crystal & symmetry & case & functional & result & observed \\
\hline
SbB2N3 & Cmcm & in the unit cell of AlB2N3 & LDA & electronic density of states near the Fermi level (within about 0.4 eV) 0.181 states/eV per atom & - \\
W2MoReS8 & P3m1 & uniaxial strain ε = +1.2% along [11-20] & GFN1-xTB (tight binding) & electronic density of states near the Fermi level (within about 0.4 eV) 0.263 states/eV per atom & - \\
C14 Laves phase ZrFe2 & - & at 4.5 GPa & GGA-PBE & electronic density of states near the Fermi level (within about 0.4 eV) 0.970 states/eV per atom; spin polarization P close to the Fermi level -9.94 %; highest spin moment of any atom 1.790 μB & ZrFe2 (Fd-3m) at ambient pressure: ordered moment 2.11 μB (single crystal, for Fe, 4.2 K, polarized and unpolarized neutron diffraction) \\
Sr3Ru2SnO9 & P4/mmm & (110) in-plane biaxial strain of +2% & GGA-PBE & electronic density of states near the Fermi level (within about 0.4 eV) 0.324 states/eV per atom; spin polarization P close to the Fermi level -19.72 %; highest spin moment of any atom 1.443 μB; strain energy 8.535 meV per atom; mean in-plane stress σ_∥ (positive = tensile) 5.291 GPa & - \\